First-principles data

CoRu2Ga3Ge2 in P-1 was studied in r2SCAN, where its volume equals 14 Å³ per atom.
Within a learned potential, on a structure that the potential relaxed and DFT didn't, LaMgBeSi in Cmmm, #65 is found to have a volume by a learned potential, on a structure that it relaxed and DFT didn't of 20.73 Å³ per atom, a formation energy by a learned potential, on a structure that it relaxed and DFT didn't of -0.309 eV per atom and an energy above rivals by a learned potential, on a structure that it relaxed and DFT didn't of 158 meV per atom.
rhombohedral CsGeBr3 in R3m was studied in r2SCAN+rVV10 with independent particles and r2SCAN+rVV10's gap, where its electronic permittivity by independent particles equals 5.45 and its spread of the onset of absorption between polarisations equals 0.12 eV.
Na4CuAgSb2 in C2/m, #12 was studied in r2SCAN+rVV10, where its density equals 4.25 g/cm³, its energy above competing phases equals 18 meV/atom and its cohesive energy equals 2.56 eV/atom.
Within r2SCAN+rVV10, TlCl in Pm-3m is found to have a density of 7.29 g/cm³, an energy above competing phases of -215 meV/atom and a cohesive energy of 3.05 eV/atom. In the lab, it shows a density of 7 g/cm³ (CsCl type (B2)) and a cohesive energy of 121.7 kcal/mol.
Within r2SCAN, ordered KSnSb0.5As0.5 in Pmc21, #26 is found to have a computed band gap of 0.6 eV.
Li2BeSiO4 in I-42m, #121 was studied in r2SCAN, where its volume equals 9 Å³ per atom. As measured, Li2BeSiO4 (Pc) has a volume of 8.88 Å³/atom (diffraction).
Within r2SCAN+rVV10, Ba2ZrSeS3 in Immm, #71 is found to have a lowest optical vibration of 18 cm⁻¹ and a highest vibration at Γ, with the longitudinal shift of 431 cm⁻¹.
La3Al2Ge2 in Immm was studied in r2SCAN, where its net magnetic moment equals 0.0 μB per atom.
CsAcGeSe4 in P21, #4 was studied in r2SCAN, where its depth of the polar well equals 2.8 meV per atom.
Within r2SCAN, KAuO2 in Cmcm, #63 is found to have a formation energy of -0.9 eV per atom.
SrAlSiH in P3m1, #156 was studied in HSE06, where its computed band gap equals 1.1 eV. In the lab, it shows a band gap of 0.63 eV (powder, optical absorption).
Within r2SCAN, PrTmCo2O6 in R3, #146 is found to have a formation energy of -2.5 eV per atom.
Within r2SCAN, Sr3TeO6 in R-3, #148 is found to have an electronic permittivity of 3.39, a lowest optical vibration at Γ of 88 cm⁻¹, a highest vibration at Γ, with the longitudinal shift of 721 cm⁻¹ and a mean frequency of the polar vibrations of 143 cm⁻¹.
Li2HPO4 in Pmn21 was studied in r2SCAN, of the electrons alone, at long wavelengths, where its refractive index equals 1.533 and its birefringence equals 0.045.
MgZnSi2O6 in C2/c was studied in r2SCAN, where its computed band gap equals 4.7 eV.